Calculated properties

As measured, Al0.5In0.5P (alloy, F-43m) has a smallest direct gap of 2.69 eV (film, 5 K). G₀W₀@r2SCAN gives AlInP2 in P-4m2 (start: r²SCAN) a smallest direct quasiparticle gap from G0W0 on top of r2SCAN of 2.63 eV and a minimum direct gap minus fundamental gap from G0W0 on top of r2SCAN of 0.17 eV. G₀W₀@r2SCAN predicts that TiScNaO4 in Pmc21 (start: r²SCAN) has a smallest direct quasiparticle gap from G0W0 on top of r2SCAN of 4.73 eV and a minimum direct gap minus fundamental gap from G0W0 on top of r2SCAN of 0.02 eV. G₀W₀@r2SCAN gives HfZrO4 in P-1 (start: r²SCAN) a smallest direct quasiparticle gap from G0W0 on top of r2SCAN of 5.86 eV and a minimum direct gap minus fundamental gap from G0W0 on top of r2SCAN of 0.06 eV. G₀W₀@r2SCAN gives MoBi14O24 in P1 (start: r²SCAN) a smallest direct quasiparticle gap from G0W0 on top of r2SCAN of 4.18 eV and a minimum direct gap minus fundamental gap from G0W0 on top of r2SCAN of 0.06 eV. G₀W₀@r2SCAN predicts that beta-GaNaO2 (start: r²SCAN) has a smallest direct quasiparticle gap from G0W0 on top of r2SCAN of 5.79 eV and a minimum direct gap minus fundamental gap from G0W0 on top of r2SCAN of 0.00 eV. G₀W₀@r2SCAN predicts that AlZnSbTe in R3m (start: r²SCAN) has a smallest direct quasiparticle gap from G0W0 on top of r2SCAN of 2.22 eV and a minimum direct gap minus fundamental gap from G0W0 on top of r2SCAN of 0.00 eV. As measured, Ga2ZnGeN4 (alloy, P63mc) has a band gap of 3.02 eV. G₀W₀@r2SCAN predicts that Ga2ZnGeN4 in I-42m (start: r²SCAN) has a smallest direct quasiparticle gap from G0W0 on top of r2SCAN of 3.30 eV and a minimum direct gap minus fundamental gap from G0W0 on top of r2SCAN of 0.00 eV. G₀W₀@r2SCAN gives DyKO2 in R-3m (remark: 4f levels left out) a smallest direct quasiparticle gap from G0W0 on top of r2SCAN of 6.37 eV and a minimum direct gap minus fundamental gap from G0W0 on top of r2SCAN of 0.00 eV. G₀W₀@r2SCAN gives antifluorite Na2O (start: r²SCAN) a smallest direct quasiparticle gap from G0W0 on top of r2SCAN of 4.53 eV and a minimum direct gap minus fundamental gap from G0W0 on top of r2SCAN of 0.00 eV. G₀W₀@r2SCAN gives Cd3TeS2 in Cc (start: r²SCAN) a smallest direct quasiparticle gap from G0W0 on top of r2SCAN of 1.91 eV and a minimum direct gap minus fundamental gap from G0W0 on top of r2SCAN of 0.00 eV. G₀W₀@r2SCAN gives Be4CdTe5 in I-4 (start: r²SCAN) a smallest direct quasiparticle gap from G0W0 on top of r2SCAN of 3.77 eV and a minimum direct gap minus fundamental gap from G0W0 on top of r2SCAN of 0.41 eV. G₀W₀@r2SCAN predicts that Pd2P2O7 in C2/c (start: r²SCAN) has a smallest direct quasiparticle gap from G0W0 on top of r2SCAN of 3.03 eV and a minimum direct gap minus fundamental gap from G0W0 on top of r2SCAN of 0.07 eV. G₀W₀@r2SCAN predicts that Ga4SiO8 in C2/m (start: r²SCAN) has a smallest direct quasiparticle gap from G0W0 on top of r2SCAN of 5.67 eV and a minimum direct gap minus fundamental gap from G0W0 on top of r2SCAN of 0.01 eV. G₀W₀@r2SCAN gives Ge3Si in P-4m2 (start: r²SCAN) a smallest direct quasiparticle gap from G0W0 on top of r2SCAN of 1.28 eV and a minimum direct gap minus fundamental gap from G0W0 on top of r2SCAN of 0.25 eV. In the lab, PbSrO3 (Pnma) shows a band gap of 1.76 eV (optical). G₀W₀@r2SCAN predicts that orthorhombic PbSrO3 in Pnma (start: r²SCAN) has a smallest direct quasiparticle gap from G0W0 on top of r2SCAN of 1.57 eV and a minimum direct gap minus fundamental gap from G0W0 on top of r2SCAN of 0.00 eV. G₀W₀@r2SCAN predicts that Zn2CdTe2S in Cmc21 (start: r²SCAN) has a smallest direct quasiparticle gap from G0W0 on top of r2SCAN of 2.45 eV and a minimum direct gap minus fundamental gap from G0W0 on top of r2SCAN of 0.00 eV. When SiC (F-43m) is measured, the smallest direct gap is 6.0 eV (cubic, 300 K). G₀W₀@r2SCAN gives β-SiC (start: r²SCAN) a smallest direct quasiparticle gap from G0W0 on top of r2SCAN of 6.02 eV and a minimum direct gap minus fundamental gap from G0W0 on top of r2SCAN of 3.45 eV. G₀W₀@r2SCAN gives MgSeO4 in Cmcm (start: r²SCAN) a smallest direct quasiparticle gap from G0W0 on top of r2SCAN of 7.16 eV and a minimum direct gap minus fundamental gap from G0W0 on top of r2SCAN of 0.10 eV. Experimentally, SmSF (P4/nmm) has a band gap of 2.53 eV (optical absorption edge). G₀W₀@r2SCAN gives SmSF in P4/nmm (remark: 4f levels left out) a smallest direct quasiparticle gap from G0W0 on top of r2SCAN of 2.88 eV and a minimum direct gap minus fundamental gap from G0W0 on top of r2SCAN of 0.00 eV.